Benchmark for EuZrSe3 (Pnma)

Volume: experiment: 24.99 Å³/atom (diffraction) | calculated: DFT-r2SCAN 25.34 Å³/atom; PBE+U 26.06 Å³/atom